{"formula": "Mg2SnSiN4", "sg": "I-4", "xc": "revPBE+D3(BJ)", "theoretical widest gap near the Fermi level [eV]": 2.110, "theoretical gap between filled and empty levels [eV]": 2.110}
{"formula": "wurtzite CdTe", "sg": "P63mc", "xc": "HSE06@PBE", "theoretical widest gap near the Fermi level [eV]": 1.355, "theoretical gap between filled and empty levels [eV]": 1.355, "measured": "CdTe (wurtzite, P63mc): band gap = 1.53 eV (nanostructure, micro-photoluminescence)"}
{"formula": "manganese chromite", "sg": "F-43m", "case": "neutral missing Mn atom (site 2 of 2), 28 atoms/cell", "xc": "r²SCAN", "theoretical widest gap near the Fermi level [eV]": 1.664, "theoretical gap between filled and empty levels [eV]": 0.000, "measured": "undoped MnCr2O4 (Fd-3m): band gap = 2.5 eV (single crystal, 10 K, optical conductivity onset from reflectivity)"}
{"formula": "Si2N2O", "sg": "Cmc21", "case": "neutral Si vacancy, 30-atom cell", "xc": "HSE06@PBE", "theoretical widest gap near the Fermi level [eV]": 4.089, "theoretical gap between filled and empty levels [eV]": 1.261, "net spin moment of the cell [μB]": 4, "largest spin moment on one atom [μB]": 0.365}
{"formula": "rock salt calcium selenide", "sg": "Fm-3m", "case": "Te substitutional on Se, 1 out of 16", "xc": "PBE+D3(BJ)", "theoretical widest gap near the Fermi level [eV]": 2.196, "theoretical gap between filled and empty levels [eV]": 2.196, "measured": "undoped CaSe (NaCl type, Fm-3m): band gap = 3.85 eV (single crystal, 2 K, indirect, X conduction band to Gamma valence band)"}
{"formula": "In3Ga2AlN6", "sg": "Cm", "case": "Hg substitutional on Ga (site 1 of 2), 1 out of 6", "xc": "GGA-PBE", "theoretical widest gap near the Fermi level [eV]": 0.342, "theoretical gap between filled and empty levels [eV]": 0.000}
{"formula": "silica", "sg": "P1", "case": "neutral missing O atom (site 1 of 8), 24 atoms/cell", "xc": "HSE", "theoretical widest gap near the Fermi level [eV]": 6.197, "theoretical gap between filled and empty levels [eV]": 6.197, "measured": "undoped SiO2 (amorphous, fused silica): band gap = 9.0 eV (298 K)"}
{"formula": "IGZO", "sg": "R3m", "case": "neutral missing O atom (next to 1 Ga and 3 Zn), 28 atoms/cell", "xc": "HSE06@PBE", "theoretical widest gap near the Fermi level [eV]": 1.403, "theoretical gap between filled and empty levels [eV]": 1.403, "measured": "undoped InGaZnO4 (R-3m): band gap = 3.5 eV (single crystal)"}